First-principles data

Within r2SCAN, Nb7Pt in I4/mmm, No. 139 is found to have a ΔE_f of -0.22 eV per atom.
Within HSE06, molybdenum(III) oxide in R-3c, No. 167 is found to have a computed band gap E_g of 0.00 eV.
cadmium indate in P-42m, No. 111 was studied in MACE-MPA-0 (machine-learned potential), where its compression modulus equals 58 GPa.
Within PBEsol, UPtSb in P63/mmc is found to have a ΔE_f of -0.46 eV per atom.
AgCo4Ni3 in P3m1, No. 156 (-1.5% biaxial strain in the (0001) plane) was studied in HSE06, where its computed band gap E_g equals 0.00 eV.
Within PBEsol, C4H7BrINTe2 in Cc is found to have a volume of 15.9 A^3/atom.
Cr4Ga in I4/m, No. 87 was studied in PBEsol (remark: doubtful), where its ρ_calc equals 7.776 g cm⁻³.
Within LDA+SOC, Ga3BN2P2 in P3m1 is found to have a DOS within ~0.2 eV of E_F of 0.092 states/eV per atom.
C6HCl2N3O6 in C2 was studied in LDA (remark: doubtful), where its average electron effective mass equals 7.28 m_e.
Within HSE06+D3, C6H3I3 in P212121, No. 19 (at 4.5 GPa) (remark: without LO-TO splitting) is found to have a highest-frequency Γ mode without LO–TO splitting of 3219 cm⁻¹.
Within HSE06, InGa3Al4N8 in P3m1 is found to have an average electron effective mass of 0.35 m_e.
La2Ir3Pd4 in Fmmm, No. 69 was studied in MACE-MPA-0 (machine-learned potential), where its ΔE_f equals -0.56 eV per atom.
Pt7Pd in Fm-3m, No. 225 (at 3 GPa) was studied in OFR2, where its volume equals 14.9 A^3/atom.
Fe2WCSn in P4/mmm, No. 123 (+2% biaxial strain in the (001) plane) was studied in mBEEF, where its DOS within ~0.2 eV of E_F equals 0.555 states/eV per atom, its degree of spin polarisation around E_F equals -66.47 % and its maximum atom-resolved spin moment equals 2.230 μB.
Within r2SCAN, In4N3P in Cm, No. 8 (+1.6% biaxial strain in the (001) plane) is found to have a volume of 18.2 A^3/atom.
SrO2 in I4/mmm (+2% uniaxial strain along [100], other dimensions held) was studied in PBEsol, where its E(ε) − E(0) equals 2.896 meV atom⁻¹ and its σ_uniaxial (tensile > 0) equals 3.351 GPa.
Within MACE-MPA-0 (machine-learned potential), Ba4CaO5 in I4/m, No. 87 (on the lattice of Sr4CaO5) is found to have a stiffness matrix element C44 of 35.26 GPa, a polycrystalline Poisson's ratio ν (Hill average) of 0.330, an isotropic aggregate V_P of 5.767 km s⁻¹, a S-wave velocity of the polycrystalline material of 2.903 km s⁻¹ and a Debye temperature from elastic constants of 377.8 K.
Within PBEsol, hafnia in Fm-3m, No. 225 (on the lattice of AmO2) (remark: without LO-TO splitting) is found to have a highest-frequency Γ mode without LO–TO splitting of 449 cm⁻¹. In the lab, unstrained HfO2 (monoclinic, P21/c) shows a highest zone-centre phonon of 774 cm⁻¹ (highest Raman-active mode, Raman spectroscopy).
Mo3Co4Sn2 in P-3m1, No. 164 (+3.38% shear strain between [1-100] and [0001]) was studied in PBEsol+DMFT, where its maximum dynamically screened moment of a d shell in the paramagnetic state equals 0.873 μB, its max. instantaneous d moment equals 1.827 μB and its QP mass enhancement equals 2.069.
Within r2SCAN, V3Cr2C2N3 in R3m, No. 160 is found to have a ΔE_f of -0.75 eV per atom.
Within HSE06, Sc5Ni in C2/m, No. 12 (at 8 GPa) is found to have a DOS within ~0.2 eV of E_F of 0.796 states/eV per atom.
Y3HfO in Pm-3m, No. 221 was studied in LAK, where its ΔE_f equals -1.08 eV per atom.
Within HSE06+D3(BJ), C26H10F4S4 in P21/c, No. 14 (at 2 GPa) (remark: doubtful: the cell isn't fully relaxed) is found to have a volume of 10.2 A^3/atom. Experimentally, C26H10F4S4 (P21/c) at ambient pressure has a volume of 11.46 Å³/atom (113 K, diffraction).
Within evGW0@PBEsol, Ge2SiN4 in I-42d, No. 122 (-1% uniaxial strain along [001]) is found to have a computed band gap E_g of 4.53 eV.